Calculations on HfNbNi2 (P4/nmm) with r2SCAN meta-GGA yield a cell volume per atom of 14.9 Å³ per atom.

When NiSe (P63/mmc) is measured, the volume is 15.51 Å³/atom (diffraction). With r2SCAN+rVV10, we obtain for NiSe (P4/nmm) a cell volume per atom of 17.8 Å³ per atom.

Calculations on CaSe (P63/mmc) with r2SCAN meta-GGA yield a cell volume per atom of 31.9 Å³ per atom.

With r2SCAN meta-GGA, we obtain for PdB (P63/mmc) a cell volume per atom of 10.8 Å³ per atom.

Calculations on GeMoSe5 (P-1) with r2SCAN+rVV10 yield a cell volume per atom of 25.9 Å³ per atom.

Measurements on WO3 (P-1) find a volume of 13.19 Å³/atom (diffraction). Calculations on delta-WO3 with r2SCAN meta-GGA yield a cell volume per atom of 13.4 Å³ per atom.

Calculations on Co3In3P4 (P1) with r2SCAN+rVV10 yield a cell volume per atom of 17.5 Å³ per atom.

Calculations on Mg3BiAs2P (Cm) with r2SCAN+rVV10 yield a cell volume per atom of 22.2 Å³ per atom.

Calculations on MnCu3Al4 (R-3m) with r2SCAN meta-GGA yield a cell volume per atom of 15.2 Å³ per atom.

Calculations on LiAgF4 (C2/m) with r2SCAN meta-GGA yield a cell volume per atom of 12.2 Å³ per atom.

Calculations on KBa5Hf4OsReO18 (P2/m) with r2SCAN meta-GGA yield a cell volume per atom of 13.9 Å³ per atom.

Calculations on Ta6IrAu (Pm-3) with r2SCAN meta-GGA yield a cell volume per atom of 17.3 Å³ per atom.

Calculations on BiNbSbSe6 (P1) with r2SCAN+rVV10 yield a cell volume per atom of 26.8 Å³ per atom.

Calculations on Ba3B19O7 (P21) with r2SCAN meta-GGA yield a cell volume per atom of 10.0 Å³ per atom.

Calculations on LiNi3O4 (Cmmm) with HSE06 hybrid DFT yield a cell volume per atom of 8.8 Å³ per atom.

With r2SCAN+rVV10, we obtain for Cd2BeTe3 (C2) a cell volume per atom of 29.9 Å³ per atom.

Calculations on Li4InO2 (R-3m) (spin-restricted) with r2SCAN meta-GGA yield a cell volume per atom of 11.1 Å³ per atom.

Calculations on Ni3NbO6 (C2/c) with r2SCAN+U yield a cell volume per atom of 10.5 Å³ per atom.

Calculations on MoO2F2 (P63) with r2SCAN+rVV10 yield a cell volume per atom of 16.2 Å³ per atom.

Calculations on Tl2Sb2TeSe2S (P-1) with vdW-DF-cx yield a cell volume per atom of 29.5 Å³ per atom.

With r2SCAN+rVV10, we obtain for TiV2S7 (P21/m) a cell volume per atom of 18.4 Å³ per atom.

With r2SCAN meta-GGA, we obtain for La3Hf2N5 (I4/mmm) a cell volume per atom of 16.9 Å³ per atom.

With r2SCAN+rVV10, we obtain for BiTi2O6 (P-1) a cell volume per atom of 12.3 Å³ per atom.

Calculations on Zn2TiMoN4 (Pm) with r2SCAN meta-GGA yield a cell volume per atom of 10.7 Å³ per atom.

With r2SCAN+rVV10, we obtain for CuAsF5 (P21) a cell volume per atom of 13.4 Å³ per atom.

Calculations on Ba2Ag(PO4)2 (C2/m) with r2SCAN meta-GGA yield a cell volume per atom of 16.7 Å³ per atom.

With r2SCAN meta-GGA, we obtain for Ba3RhAs3 (C2/m) a cell volume per atom of 31.4 Å³ per atom.

Calculations on BiSb2Se5 (C2/m) with r2SCAN+rVV10 yield a cell volume per atom of 27.9 Å³ per atom.

Experiment gives Al2SiO5 (P-1) a volume of 9.17 Å³/atom (298 K, diffraction). Calculations on Al2SiO5 (C2/c) with r2SCAN meta-GGA yield a cell volume per atom of 9.1 Å³ per atom.

Calculations on Hf2MnIn (P4/mmm) with r2SCAN meta-GGA yield a cell volume per atom of 18.5 Å³ per atom.

With r2SCAN meta-GGA, we obtain for YCo3Ti2N4 (Amm2) a cell volume per atom of 11.0 Å³ per atom.

Calculations on CsPbVSe4 (P21/c) with r2SCAN+rVV10 yield a cell volume per atom of 32.3 Å³ per atom.